When InTe (indium monotelluride) (Pnnm) is calculated with WC (remark: doubtful), the calculated E$_{g}$ (direct) is 0.857 eV. Experiment gives InTe (I4/mcm) a band gap of 0.22 eV (polycrystal, optical absorption).